hybrid DFT (HSE06) gives Ag1 F6 Lu1 Pb1 [P312] a formation energy from the elements of -2.89 eV/atom.
r2SCAN+rVV10 predicts that Mn4SnTe5 [I4/mmm] has a formation energy from the elements of -0.45 eV/atom.
DFT (r2SCAN) gives Lu1 P1 Pt1 [P-6m2] a formation energy from the elements of -1.42 eV/atom.
DFT (PBE) predicts that CaFe2O4 [I-4] has a formation energy from the elements of -1.79 eV/atom. In experiments on CaFe2O4 (Pnma), the formation enthalpy is -363.47 kcal/mol (single crystal, 298 K).
r2SCAN+D4 gives As1 Bi1 Cl2 I4 [P-1] a formation energy from the elements of -0.56 eV/atom.
DFT (PBE) gives Gd2 S4 Zn1 [Fd-3m] a formation energy from the elements of -1.66 eV/atom.
optB86b-vdW predicts that copper antimony diselenide [Cmc2_1] has a formation energy from the elements of -0.16 eV/atom. Measurements on CuSbSe2 (Pnma) find a formation enthalpy of -98.5 kJ/mol (298 K, EMF).
hybrid DFT (HSE06) gives Ba1 F6 Th1 [P-6m2] a formation energy from the elements of -4.14 eV/atom.
DFT (r2SCAN) predicts that Cu1 Mn3 S4 Tl1 [Cmme] has a formation energy from the elements of -0.81 eV/atom.
r2SCAN+U gives F6 Ni1 Rb3 [C2/m] a formation energy from the elements of -2.63 eV/atom.
DFT (r2SCAN) gives Al1 Li1 Mn2 [Fm-3m] a formation energy from the elements of -0.13 eV/atom.
PBE0 predicts that F4 K1 Mg1 Rb1 [P-6] has a formation energy from the elements of -3.16 eV/atom.
DFT (PBE) gives Nb1 Ru1 [P4/mmm] a formation energy from the elements of -0.19 eV/atom.
r2SCAN+rVV10 predicts that rhodium orthovanadate [I4_1md] has a formation energy from the elements of -1.88 eV/atom.
r2SCAN+rVV10 predicts that Br6 Cu2 Sn1 [C2] has a formation energy from the elements of -0.57 eV/atom.
DFT (r2SCAN) predicts that As1 Ta2 Te2 [R3m] has a formation energy from the elements of -0.48 eV/atom.
DFT (r2SCAN) gives Ba4 O14 Zr5 [Cmmm] a formation energy from the elements of -3.58 eV/atom.
DFT (r2SCAN) predicts that cesium tetrahydridoborate [F-43m] has a formation energy from the elements of -0.46 eV/atom. Experiment gives CsBH4 (Fm-3m) a formation enthalpy of -264 kJ/mol (298 K).
hybrid DFT (HSE06) gives Ag2 Cs1 O4 P1 [I-42m] a formation energy from the elements of -1.51 eV/atom.
DFT (r2SCAN) predicts that hafnium(IV) carbide [P6_3/mmc] has a formation energy from the elements of -0.54 eV/atom. Experimentally, HfC (cubic, Fm-3m) has a formation enthalpy of -1.171 eV/atom (298 K).
r2SCAN+U gives Cu1 F4 Fe1 [P2_1/c] a formation energy from the elements of -2.16 eV/atom.
DFT (r2SCAN) predicts that N6 Th1 W2 Y1 [I-42m] has a formation energy from the elements of -1.23 eV/atom.
DFT (PBE) predicts that Mo1 O6 W1 [Pmn2_1] has a formation energy from the elements of -2.05 eV/atom.
DFT (r2SCAN) gives Ag2Se [C2/c] a formation energy from the elements of -0.11 eV/atom. Experimentally, Ag2Se (P212121) has a formation enthalpy of -42.8 kJ/mol (at 298 K, by solid-state galvanic cell measurements).
DFT (r2SCAN) predicts that F3 K1 Nb1 [Pm-3m] has a formation energy from the elements of -2.57 eV/atom.
r2SCAN+rVV10 gives Co1 Ge2 O6 Rb1 [P-31m] a formation energy from the elements of -1.83 eV/atom.
DFT (r2SCAN) gives CuFeO3 [Imm2] a formation energy from the elements of -0.73 eV/atom.
DFT (r2SCAN) predicts that Zr5ZnIn3 [P63/mcm] has a formation energy from the elements of -0.39 eV/atom.
DFT (PBE) gives gamma-LiFeO2 [I41/amd] a formation energy from the elements of -1.57 eV/atom. Measurements on LiFeO2 (alloy, Fm-3m) find a formation enthalpy of -750.7 kJ/mol (solution calorimetry).
r2SCAN+U predicts that Cl3 I1 Mg1 V1 [P2/m] has a formation energy from the elements of -1.60 eV/atom.
DFT (r2SCAN) predicts that Co7 Ge1 [P-6m2] has a formation energy from the elements of 0.04 eV/atom.
DFT (r2SCAN) predicts that BaCdS2 [P3m1] has a formation energy from the elements of -1.47 eV/atom.